## B2 ZrCo (Pm-3m)
r²SCAN0 results
total magnetic moment per atom: 0.48 μ_B/atom

## olivine FeLiPO4
r²SCAN+D3 results
remark: D3 may have made this false; in its own antiferromagnetic order
total magnetic moment per atom: 0.00 μ_B/atom
measured: saturation moment per atom 0.6286 μB (orthorhombic olivine, single crystal, in a saturating field, 5 K, pulsed-field magnetization)

## L21 GaFeCo2
revPBE results
total magnetic moment per atom: 1.26 μ_B/atom
measured: saturation moment per atom 1.292 μB

## HgCr2Se4 (Fd-3m)
BLYP results
total magnetic moment per atom: 0.86 μ_B/atom
measured: saturation moment per atom 0.8 μB (spinel)

## γ-AlTi
vdW-DF3-opt2 results
total magnetic moment per atom: 0.00 μ_B/atom

## Co2MnGe (Fm-3m)
rev-vdW-DF2 results
total magnetic moment per atom: 1.25 μ_B/atom
measured: saturation moment per atom 1.232 μB

## orthoferrite FeSmO3
revPBE results
remark: in its own antiferromagnetic order; 4f moments left out
total magnetic moment per atom: 0.00 μ_B/atom
measured: saturation moment per atom 0.0082 μB (orthoferrite, in a saturating field, weak ferromagnetic moment of canted antiferromagnet)

## theta-Al13Fe4 (C2/m)
DFT (PBE) results
total magnetic moment per atom: 0.00 μ_B/atom

## RhTi (P4/mmm)
HSEsol results
remark: in its own antiferromagnetic order
total magnetic moment per atom: 0.00 μ_B/atom

## CeN (Fm-3m)
r²SCAN+D4 results
total magnetic moment per atom: 0.34 μ_B/atom

## La5Ge3 (P63/mcm)
AM05 results
total magnetic moment per atom: 0.00 μ_B/atom

## FeKO2 (Pbca)
RPBE results
remark: in its own antiferromagnetic order
total magnetic moment per atom: 0.00 μ_B/atom

## CsGdHgSe3 (Cmcm)
revPBE results
remark: in its own antiferromagnetic order
total magnetic moment per atom: 0.00 μ_B/atom

## In2Eu3P4 (Pnnm)
r²SCAN+rVV10 results
total magnetic moment per atom: 2.33 μ_B/atom

## pyrophanite (TiMnO3) (R-3)
r²SCAN+D4 results
remark: in its own antiferromagnetic order
total magnetic moment per atom: 0.00 μ_B/atom

## Ni3S2 (R32)
r²SCAN+D4 results
total magnetic moment per atom: 0.00 μ_B/atom